Calculated properties

compound & space group & functional & result & measured \\
\hline
zinc tin phosphide & Pmc21 & DFT-HSE06 & calculated least direct gap 1.39 eV & ZnSnP2 (I-42d): band gap 1.68 eV \\
BaSr2BiI3 & P3121 & DFT-HSE06 & calculated least direct gap 1.69 eV; calculated band gap with spin-orbit coupling 1.19 eV; density 4.67 g/cm³; energy above competing phases 8 meV/atom & - \\
BiBeO(PO4) & P21/c & DFT-HSE06 & calculated least direct gap 4.06 eV; calculated band gap with spin-orbit coupling 3.54 eV & - \\
Hf3Zr3O10Se2 & Pc & DFT-HSE06 & calculated least direct gap 2.48 eV & - \\